Q: What does PBE give for PbVO2S [P4/mmm] (under an applied pressure of 6 GPa)?
A: The unit cell dimension a is 3.866 Å, the unit-cell parameter c is 4.787 Å, the density is 7.479 g/cm3, the average distance from each atom to its closest neighbor is 2.185 Å, the minimum first-shell coordination distance d_min of Pb is 2.734 Å and the largest Pb–ligand distance in the first coordination shell is 2.734 Å.

Task: estimate the PBEsol result for Tl2Ga2SeTe3 [Fmm2] (ε_[100] = -1.5%, uniaxial).
Answer: unit cell dimension a 6.560 Å, unit-cell parameter b 11.66 Å, unit-cell parameter c 11.81 Å, density 7.428 g/cm3, average distance from each atom to its closest neighbor 2.733 Å and minimum first-shell coordination distance d_min of Tl 3.280 Å

Q: What does PBEsol give for Hf2ZrGeSi2N8 [C2] (ε_[010] = -1%, uniaxial)?
A: The unit cell dimension a is 9.399 Å, the unit-cell parameter b is 7.334 Å, the unit-cell parameter c is 6.606 Å, the density is 6.889 g/cm3, the average distance from each atom to its closest neighbor is 1.807 Å and the minimum first-shell coordination distance d_min of Si is 1.707 Å.

Q: What does PBEsol give for TiCrO4 [Pmn21]?
A: The unit cell dimension a is 2.910 Å, the unit-cell parameter b is 9.230 Å, the unit-cell parameter c is 4.777 Å, the density is 4.240 g/cm3, the average distance from each atom to its closest neighbor is 1.880 Å and the minimum first-shell coordination distance d_min of O is 1.832 Å.

Task: estimate the PBE result for PdNi3Ge2Si2 [Pm] (-1.5% biaxial strain in the (010) plane).
Answer: unit cell dimension a 5.340 Å, unit-cell parameter b 3.500 Å, unit-cell parameter c 5.798 Å, density 7.417 g/cm3, average distance from each atom to its closest neighbor 2.345 Å and minimum first-shell coordination distance d_min of Pd 2.365 Å

Task: estimate the PBE result for SiGeO4 [P21] ((001) plane strained biaxially by -3%).
Answer: unit cell dimension a 4.890 Å, unit-cell parameter b 8.280 Å, unit-cell parameter c 5.167 Å, density 2.967 g/cm3, average distance from each atom to its closest neighbor 1.646 Å and minimum first-shell coordination distance d_min of Si 1.613 Å

Q: What does PBE give for InGaAl2O6 [R3] ((0001) plane strained biaxially by +0.8%)?
A: The unit cell dimension a is 5.110 Å, the unit-cell parameter c is 13.43 Å, the density is 5.489 g/cm3, the average distance from each atom to its closest neighbor is 1.935 Å, the minimum first-shell coordination distance d_min of O is 1.896 Å and the largest O–ligand distance in the first coordination shell is 2.104 Å.

As measured, NaBr (cubic, Fm-3m) at ambient pressure has a density of 3.2 g/cm³ (298 K). As measured, NaBr (rock-salt (B1), Fm-3m) at ambient pressure has a = 5.96 Å (298 K).
Task: estimate the r2SCAN result for rock-salt NaBr [Fm-3m] (at 3 GPa).
Answer: unit cell dimension a 5.729 Å, density 3.635 g/cm3, average distance from each atom to its closest neighbor 2.864 Å, minimum first-shell coordination distance d_min of Na 2.864 Å, largest Na–ligand distance in the first coordination shell 2.864 Å and volume change -9.929 %

Q: What does PBE give for Mn6AlGaC2 [Fm-3m] (NM calculation)?
A: The unit cell dimension a is 7.573 Å, the density is 6.889 g/cm3 and the average distance from each atom to its closest neighbor is 2.050 Å.

As measured, Ti3Sb (Pm-3n) has a = 5.217 Å (A15).
Task: estimate the PBE result for Ti3Sb [Pm-3n].
Answer: unit cell dimension a 5.217 Å, density 6.205 g/cm3, average distance from each atom to its closest neighbor 2.686 Å, minimum first-shell coordination distance d_min of Sb 2.917 Å and largest Sb–ligand distance in the first coordination shell 2.917 Å

Q: What does r2SCAN+D3(BJ) give for InB3N4 [Imm2] (at 3 GPa)?
A: The unit cell dimension a is 2.672 Å, the unit-cell parameter b is 12.42 Å, the unit-cell parameter c is 5.083 Å, the density is 4.004 g/cm3, the average distance from each atom to its closest neighbor is 1.518 Å and the average nearest-neighbor distance at the 3-coordinate In site is 1.872 Å.

Task: estimate the PBEsol result for HfTa2C3 [Cmcm].
Answer: unit cell dimension a 4.489 Å, unit-cell parameter b 13.47 Å, unit-cell parameter c 4.496 Å, density 14.09 g/cm3 and average distance from each atom to its closest neighbor 2.227 Å

Task: estimate the PBE result for Pt3Zn5 [Pmm2].
Answer: unit cell dimension a 4.542 Å, unit-cell parameter b 5.636 Å, unit-cell parameter c 4.634 Å, density 12.77 g/cm3, average distance from each atom to its closest neighbor 2.642 Å and minimum first-shell coordination distance d_min of Zn 2.621 Å

Q: What does PBEsol give for LiLu4AlS8 [F-43m]?
A: The unit cell dimension a is 10.73 Å, the density is 5.325 g/cm3 and the average distance from each atom to its closest neighbor is 2.429 Å.

Task: estimate the PBE+D3(BJ) result for InGa3Se3S [P3m1] ((0001) plane strained biaxially by -1.6%).
Answer: unit cell dimension a 3.724 Å, unit-cell parameter c 16.05 Å, density 5.109 g/cm3, average distance from each atom to its closest neighbor 2.475 Å, minimum first-shell coordination distance d_min of Se 2.460 Å and largest Se–ligand distance in the first coordination shell 2.599 Å

Experiment gives BaTe (Fm-3m) a = 6.99 Å (rock-salt, 298 K) and a density of 5.13 g/cm³ (298 K).
Task: estimate the PBE result for NaCl-type BaTe.
Answer: unit cell dimension a 7.089 Å, density 4.940 g/cm3, average distance from each atom to its closest neighbor 3.544 Å, minimum first-shell coordination distance d_min of Ba 3.544 Å and largest Ba–ligand distance in the first coordination shell 3.544 Å

Q: What does PBE give for GeSi6C7 [R3m]?
A: The unit cell dimension a is 3.118 Å, the unit-cell parameter c is 53.56 Å, the density is 3.592 g/cm3, the average distance from each atom to its closest neighbor is 1.901 Å, the minimum first-shell coordination distance d_min of C is 1.883 Å and the largest C–ligand distance in the first coordination shell is 2.003 Å.

Task: estimate the PBEsol result for IrCo2 [P-3m1] ((0001) plane strained biaxially by +1.6%).
Answer: unit cell dimension a 2.651 Å, unit-cell parameter c 12.00 Å, density 14.10 g/cm3, average distance from each atom to its closest neighbor 2.463 Å, minimum first-shell coordination distance d_min of Ir 2.555 Å and largest Ir–ligand distance in the first coordination shell 2.723 Å

Task: estimate the PBEsol result for GeSi2C2 [R3m] ((0001) plane strained biaxially by +0.8%).
Answer: unit cell dimension a 3.232 Å, unit-cell parameter c 41.51 Å, density 4.054 g/cm3, average distance from each atom to its closest neighbor 1.964 Å, minimum first-shell coordination distance d_min of Si 1.877 Å and largest Si–ligand distance in the first coordination shell 2.357 Å

Experiment gives LaAl2Ge2 (P-3m1) a = 4.297, c = 7.013 Å (powder, X-ray diffraction).
Q: What does PBEsol give for LaAl2Ge2 [P-3m1]?
A: The unit cell dimension a is 4.274 Å, the unit-cell parameter c is 6.948 Å, the density is 5.108 g/cm3, the average distance from each atom to its closest neighbor is 2.659 Å, the minimum first-shell coordination distance d_min of Al is 2.551 Å and the largest Al–ligand distance in the first coordination shell is 2.568 Å.

Task: estimate the PBEsol result for Mn2CoNiP2 [Pmn21].
Answer: unit cell dimension a 3.412 Å, unit-cell parameter b 5.775 Å, unit-cell parameter c 6.619 Å, density 7.370 g/cm3, average distance from each atom to its closest neighbor 2.218 Å and minimum first-shell coordination distance d_min of Co 2.153 Å

Q: What does PBE give for VFe2PtSb8 [P2/m]?
A: The unit cell dimension a is 5.878 Å, the unit-cell parameter b is 3.362 Å, the unit-cell parameter c is 13.41 Å and the conventional-cell β is 90.10 deg.

When AsS (realgar, P21/c) is measured, the density is 3.6 g/cm³ (specific gravity of mineral).
Q: What does PBE give for AsS [Fm-3m]?
A: The unit cell dimension a is 5.361 Å, the density is 4.612 g/cm3 and the average distance from each atom to its closest neighbor is 2.681 Å.

Task: estimate the PBE result for Nb3MoRu5Co3 [Pmm2] (ε_[001] = +2%, uniaxial).
Answer: unit cell dimension a 3.736 Å, unit-cell parameter b 3.803 Å, unit-cell parameter c 11.97 Å, density 10.32 g/cm3, average distance from each atom to its closest neighbor 2.643 Å and minimum first-shell coordination distance d_min of Nb 2.588 Å

Task: estimate the PBEsol result for In3AlO6 [R3].
Answer: unit cell dimension a 5.337 Å, unit-cell parameter c 14.07 Å, density 6.710 g/cm3 and average distance from each atom to its closest neighbor 1.996 Å

Q: What does PBEsol give for MgPb2S2Se [Imm2] ((001) plane strained biaxially by -3%)?
A: The unit cell dimension a is 3.879 Å, the unit-cell parameter b is 5.697 Å, the unit-cell parameter c is 12.58 Å, the density is 6.948 g/cm3, the average distance from each atom to its closest neighbor is 2.734 Å and the minimum first-shell coordination distance d_min of Mg is 2.583 Å.

Task: estimate the PBE result for Ti3NbB4 [Pm] (-2.4% biaxial strain in the (010) plane).
Answer: unit cell dimension a 4.503 Å, unit-cell parameter b 3.100 Å, unit-cell parameter c 5.991 Å, density 5.556 g/cm3, average distance from each atom to its closest neighbor 2.084 Å and minimum first-shell coordination distance d_min of Nb 2.352 Å

Task: estimate the PBE result for AgCuO4 [Imma] (ε_[010] = +1%, uniaxial).
Answer: unit cell dimension a 5.567 Å, unit-cell parameter b 6.227 Å, unit-cell parameter c 9.364 Å, density 4.817 g/cm3, average distance from each atom to its closest neighbor 1.957 Å and minimum first-shell coordination distance d_min of O 1.886 Å

In experiments on NaFeSe2O8 (C2/m), a = 8.231, b = 5.425, c = 7.176 Å (single crystal, single-crystal X-ray diffraction, on the paper's own axes).
Task: estimate the PBE+U result for NaFeSe2O8 [C2/m].
Answer: unit cell dimension a 8.457 Å, unit-cell parameter b 5.516 Å, unit-cell parameter c 7.375 Å and conventional-cell β 90.70 deg

Task: estimate the PBE+U result for Mn4CrGaO7 [P63/mmc].
Answer: unit cell dimension a 3.344 Å and unit-cell parameter c 34.06 Å

In the lab, unstrained InGaO3 (P63/mmc) shows a = 3.31, c = 12.039 Å (diffraction).
Task: estimate the PBEsol result for hexagonal InGaO3 [P63/mmc] (ε_[0001] = +1.5%, uniaxial).
Answer: unit cell dimension a 3.314 Å, unit-cell parameter c 12.24 Å, density 6.631 g/cm3, average distance from each atom to its closest neighbor 1.998 Å, minimum first-shell coordination distance d_min of In 2.195 Å and largest In–ligand distance in the first coordination shell 2.195 Å

Task: estimate the r2SCAN result for GeSi2O6 [C222] (ε_[100] = +1%, uniaxial).
Answer: unit cell dimension a 5.169 Å, unit-cell parameter b 9.001 Å, unit-cell parameter c 5.619 Å, density 2.856 g/cm3, average distance from each atom to its closest neighbor 1.623 Å and minimum first-shell coordination distance d_min of Si 1.609 Å